DFT results

Crystal & Space group & Case & Functional & Result & lab value \\
\hline
intermetallic IrCu$_4$Al$_3$ & P3m1, no. 156 & - & DFT (r2SCAN) & ρ 8.223 g/cm^3; mean distance to the closest neighbouring atom 2.531 Å; unit cell dimension a 2.742 Å; lattice parameter c 16.35 Å; average distance from the Ir site to its 12 nearest neighbors 2.665 Å & - \\
15R-ZnS & R3m & +1.6% biaxial strain in the (0001) plane & AM05+U & volume 19.3 A^3/atom & unstrained ZnS (15-layer polytype, R3m): volume = 19.85 Å³/atom (diffraction) \\
intermetallic LaPdGa & C2/m, no. 12 & - & DFT-PBEsol & room-temperature resistivity 48.5 μΩ-cm & - \\
ordered In$_{0.5}$Ga$_{0.5}$Y$_2$Sb$_3$ & Cm, no. 8 & - & MACE-MPA-0 (machine-learned potential) & G$_{VRH}$ 10.70 GPa; Hill-averaged Young's modulus 29.47 GPa; Voigt-Reuss-Hill Poisson ratio ν$_{VRH}$ 0.376; aggregate compressional wave velocity V$_P$ 3.305 km/s; transverse acoustic velocity v$_T$ in polycrystalline form 1.472 km/s; elastic-constant Debye temperature T$_D$ 150.3 K & - \\
In$_4$NAs$_2$Sb & I$\bar{4}$2m, no. 121 & 0.5 GPa & r²SCAN0 & theoretical minimum direct band gap 0.716 eV & - \\
wurtzite CdSe & P63mc & +1% biaxial strain in the (10-10) plane & DFT-PBEsol & theoretical band gap 0.46 eV & unstrained CdSe (hexagonal, P63mc): band gap = 1.74 eV \\
Ga$_3$AlCO$_4$ & Cc, no. 9 & - & DFT-PBEsol & directional harmonic mean hole mass ⟨1/m$_h$*⟩⁻¹ 1.002 m₀; G$_{VRH}$ 56.74 GPa; Hill-averaged Young's modulus 146.7 GPa; highest Gamma-point phonon wavenumber of the calculated cell 819.6 cm-1; alloy formation enthalpy from the Cmc21 parent compounds Al$_4$CO$_4$ and Ga$_4$CO$_4$ 4.638 meV atom⁻¹; Voigt-Reuss-Hill Poisson ratio ν$_{VRH}$ 0.293 & - \\
B19 AuTi martensite & - & (001) in-plane biaxial strain of +1.5% & hybrid DFT (HSE06) & net magnetization 0.66 μB per atom & - \\
TaV2C & P63/mmc & - & hybrid DFT (HSE06) & ΔH$_f$ -0.38 eV per atom & - \\
MgHfN2 & I-42d & - & MS-B86bl & theoretical band gap 2.76 eV & - \\
Cu$_2$BaGeS$_4$ & P3$_1$21, no. 152 & - & r²SCAN-L & theoretical band gap 1.27 eV & band gap = 2.47 eV (powder) \\
intermetallic LaAgAu$_2$ & I4/mmm, no. 139 & lattice fixed to that of LaRhAu$_2$ & DFT (r2SCAN) & mean distance to the closest neighbouring atom 2.851 Å; average distance from the Ag site to its 12 nearest neighbors 3.058 Å & - \\
hcp Fe & P6$_3$/mmc, no. 194 & - & PET-OMAD-S (machine-learned potential) & incompressibility 307 GPa & Fe (bcc, Im-3m): bulk modulus = 172 GPa \\
ScRbC$_2$O$_6$ & R$\bar{3}$, no. 148 & - & DFT-PBEsol & ΔH$_f$ -2.19 eV per atom & - \\
intermetallic MgY$_2$Cu & Cmmm, no. 65 & - & DFT (r2SCAN) & volume 24.4 A^3/atom & - \\
Fe2BiSbO8 & Immm & - & BLYP & largest on-site spin moment 3.821 μ_B & - \\